DFT results

* Zr2Si (zirconium silicide) [I4/mcm, #140], (101) facet, thickness t = 4.1 Å: LDA work function φ 3.7 eV
* Ti2CuAl intermetallic [Pmmm, #47], (110) facet, thickness t = 7.0 Å: PBEsol work function φ 4.1 eV
* TiSi [Cmmm], (100) surface, 5.4 Å film: rVV10 work function φ 4.1 eV
* CrB-type CaSi(100) surface, thickness t = 9.0 Å: r²SCAN work function φ 3.6 eV
* MnSnGe (manganese tin germanide) [P4/nmm, #129], (100) facet, thickness t = 10.8 Å: PBE (remark: not the ground state) work function φ 4.3 eV
* ordered Ta0.5Nb0.5, (010)-oriented film, t_film ≈ 14 Å, surface ∥ parent {110}_cubic, outermost Nb → Ti: PW91 work function φ 4.6 eV
* hcp Ni(0001) surface, thickness t = 16.3 Å: WC work function φ 5.2 eV; vs measured: Ni (Fm-3m): work function = 5.15 eV (clean metal electrode)
* VO2 (vanadium oxide), (100)-oriented film, roughly 9 Å in thickness, outermost O sites occupied by S: PBE work function φ 5.9 eV
* TiSi2 (titanium silicide), (010)-oriented film, thickness t ≈ 10 Å: PBE work function φ 4.6 eV
* AuAg3, (0001) film, about 10 Å thick: PBEsol work function φ 4.7 eV
* δ-AuSn(10-10) surface, thickness t = 3.8 Å: r²SCAN+D3(BJ)-ATM work function φ 4.4 eV
* LiFeP (lithium iron phosphide) [P4/nmm, #129], (100) facet, thickness t = 3.7 Å: PBEsol (remark: doubtful) work function φ 4.0 eV
* Fe(001) surface [Fm-3m, #225], thickness t = 8.5 Å: r²SCAN (remark: doubtful) work function φ 5.0 eV; vs measured: Fe (Im-3m): work function = 4.67 eV ((001) face)
* Ti2GaSi, (010) film, about 10 Å thick (on the ordered crystal's own axes), with Al for the outermost Ga: PBE work function φ 4.3 eV
* CeNiAs (cerium nickel arsenide) [P63/mmc, #194], (11-20) facet, thickness t = 4.0 Å: PBEsol work function φ 3.7 eV
* δ-TiN(001) surface, thickness t = 10.6 Å: PBE work function φ 2.9 eV; vs measured: TiN (Fm-3m): work function = 3.74 eV
* Heusler LiPd2Ga [Fm-3m], (110) surface, 10.5 Å film: PBEsol work function φ 4.3 eV
* C1 Hf2 N2 Zr1(110) surface [I4mm, #107], thickness t = 4.5 Å: PBEsol work function φ 2.6 eV
* Pt2Rh intermetallic, (0001)-oriented film, t_film ≈ 14 Å, surface ∥ parent {111}_cubic, outermost Pt → Ir: PBE work function φ 5.5 eV
* NaHfGa8 intermetallic [C2/m, #12], (010) facet, thickness t = 6.7 Å: PBEsol work function φ 4.0 eV
* MgAl2 intermetallic [Cmmm, #65], (010) facet, thickness t = 12.6 Å: r²SCAN work function φ 3.9 eV
* D019 MoCo3(10-10) surface [P63/mmc, #194], thickness t = 4.4 Å: r²SCAN+rVV10 (remark: doubtful) work function φ 4.7 eV
* TaTe2 (tantalum telluride) [P63mc, #186], ultrathin sheet, 1-layer slab: LDA work function φ 5.1 eV
* Ge1 O2, (001)-oriented film, roughly 7 Å in thickness, outermost Ge sites occupied by W: PBEsol work function φ 3.7 eV